Calculated properties

Q: What does r²SCAN give for Si-site Al (AlSi) (site 2 of 2) in ordered Ge₀.₂₅Si₀.₇₅O₂ (space group No. 81) (1 in every 6 substituted)?
A: The total magnetic moment per cell is 1 Bohr magnetons and the highest spin moment of any atom is 0.162 Bohr magnetons.

Task: estimate the GGA-PBEsol result for ZrTa2C3 (space group P-3m1).
Answer: volume 11.5 Å³/atom

Task: estimate the CHGNet 0.3.0+D3(BJ) (machine-learned potential) result for a 2D sheet of rhombohedral MoS₂ (4 ML).
Answer: cleavage energy Ecl 0.47 J/m^2

In the lab, InTe (I4/mcm) shows a formation enthalpy of -17.2 kcal/mol (298 K).
Task: estimate the SevenNet-l3i5 (machine-learned potential) result for InTe (space group No. 140).
Answer: formation energy from the elements -0.30 eV per atom

Measurements on bulk InAs (cubic, F-43m) find a band gap of 0.36 eV (300 K).
Q: What does HSE give for the InAs (110) surface (12.9-Å-thick slab)?
A: The calculated smallest direct gap is 1.240 eV.

Q: What does PW91 give for Cd-site In (InCd) (next to 3 Se and 1 Te) in Cd₃Hg₃Se₂Te₄ (space group No. 156) (1 in every 9 substituted) (remark: doubtful: it includes the strain energy of another functional's geometry)?
A: The energy of substitution is 0.47 eV.

Task: estimate the LDA result for a neutral vacant As site (VAs) in InGaNAs (space group No. 156) (36-atom cell, μi = μi(pure element)) (remark: doubtful: it includes the strain energy of another functional's geometry).
Answer: formation energy 2.11 eV

Task: estimate the GGA-PBEsol result for Ta₆NbC₇ (space group No. 166).
Answer: density of states within about 0.4 eV of the Fermi energy 0.314 states/eV per atom

Task: estimate the GGA-PBEsol result for Au-site Cu (CuAu) in AuGaAl (space group No. 166) (1 in every 8 substituted).
Answer: length of lattice vector a 4.245 Å, lattice constant c 20.80 Å, average distance from the dopant site to its 8 nearest neighbors 2.512 Å and relative change in mean atomic volume -1.722 %

Q: What does PBE+D3(BJ) give for Zn-site Ga (GaZn) in Sn₂ZnO₃ (space group No. 11) (1 in every 4 substituted)?
A: The total magnetic moment per cell is 1 Bohr magnetons and the highest spin moment of any atom is 0.275 Bohr magnetons.

Task: estimate the LDA result for the ZnTiMoO₆ (010) surface (space group No. 8) (5.5-Å-thick slab).
Answer: surface energy per unit area 0.82 J/m^2

Task: estimate the r2SCAN+rVV10 result for VSnS₄ (space group No. 12).
Answer: density of states within about 0.2 eV of the Fermi energy 0.296 states/eV per atom, spin polarization P close to the Fermi level 88.11 % and highest spin moment of any atom 1.175 Bohr magnetons

Task: estimate the optB88-vdW result for a 2D sheet of PdTiMoS₆ (space group No. 8) (2 ML).
Answer: density of states within about 0.2 eV of the Fermi energy 0.219 states/eV per atom

Task: estimate the GGA-PBE result for PtNiGeSi (space group No. 99).
Answer: density of states within about 0.2 eV of the Fermi energy 0.282 states/eV per atom and average vF 5.910 10⁵ m/s

Q: What does HSE06+D3(BJ) give for the ordered AlP₀.₆Sb₀.₄ (100) surface (space group No. 119) (8.1-Å-thick slab)?
A: The E_vac − E_VBM is 5.36 eV.

Task: estimate the r²SCAN result for N-site C (CN) in Ta₂NbN₃ (space group No. 174) (1 in every 18 substituted).
Answer: density of states within about 0.4 eV of the Fermi energy 0.096 states/eV per atom

Q: What does r²SCAN give for GeCSi₆ (space group No. 8)?
A: The volume is 18.1 Å³/atom.

When undoped NaGe3P3 (Pmc21) is measured, the band gap is 2.06 eV (powder, diffuse reflectance).
Q: What does HSE06@PBE give for P-site As (AsP) (site 1 of 3) in NaGe₃P₃ (space group No. 26) (1 in every 12 substituted)?
A: The calculated largest Eg near the Fermi energy is 1.672 eV and the calculated E_LUMO − E_HOMO is 1.672 eV.

Task: estimate the r²SCAN result for a 2D sheet of beta-TeO₂ (2 ML).
Answer: E_vac − E_VBM 6.13 eV

Task: estimate the GGA-PBE result for the ordered Hf₀.₅Zr₀.₅O₂ (100) surface (space group No. 119) (8.0-Å-thick slab).
Answer: EA 2.73 eV

Task: estimate the r²SCAN result for a neutral In-on-Ga antisite (site 2 of 2) in InGa2P3 (space group P63mc) (36-atom cell, from the pure elements).
Answer: formation energy 0.27 eV

Task: estimate the LDA result for a 2D sheet of Si₃H (space group No. 164) (layer count 1).
Answer: hole effective mass mh* harmonically averaged over directions 0.216 m₀

Q: What does GGA-PBE give for a neutral Al antisite on the Ni site (AlNi) (12-fold site) in BeNi₃Al₂ (space group No. 65) (24-atom supercell)?
A: The average outward breathing displacement of the defect's nearest neighbours is 0.053 Å and the max. displacement of host atoms is 0.241 Å.

Task: estimate the GGA-PBEsol result for the MnS₂ (001) surface (space group No. 205) (5.4-Å-thick slab).
Answer: surface energy per unit area 0.99 J/m^2